With r2SCAN+rVV10, we obtain for Cd3Lu2Sn3 (space group #166) a cell volume per atom of 22.9 Å³/atom.

Calculations on B3Ir2Lu3Ni4 (space group #5) with DFT-PBE yield a cell volume per atom of 13.9 Å³/atom.

Calculations on IrLa2NiSi6 (space group #99) with r2SCAN+rVV10 yield a cell volume per atom of 17.4 Å³/atom.

With DFT-r2SCAN, we obtain for N5NaTiZr3 (space group #12) a cell volume per atom of 11.5 Å³/atom.

With r2SCAN+rVV10, we obtain for CuFe3Pt2 (space group #65) a cell volume per atom of 13.1 Å³/atom.

With r2SCAN+rVV10, we obtain for F6Sn2Sr (space group #63) a cell volume per atom of 17.5 Å³/atom.

Calculations on yttrium monohydride (YH) (space group #164) with DFT-PBEsol yield a cell volume per atom of 16.9 Å³/atom.

With DFT-r2SCAN, we obtain for AuLiPSnSr (space group #156) a cell volume per atom of 24.6 Å³/atom.

With DFT-r2SCAN, we obtain for AgF6RbTh (space group #174) a cell volume per atom of 16.4 Å³/atom.

Calculations on Na2PtH3 (space group Immm) with DFT-r2SCAN yield a cell volume per atom of 12.6 Å³/atom.

Calculations on rubidium germanium trichloride (RbGeCl3) (space group #160) with r2SCAN+rVV10 yield a cell volume per atom of 29.5 Å³/atom. In the lab, RbGeCl3 (P21/m) shows a volume of 30.86 Å³/atom (diffraction).

With DFT-r2SCAN, we obtain for MoGeSi (space group I4mm) a cell volume per atom of 14.2 Å³/atom.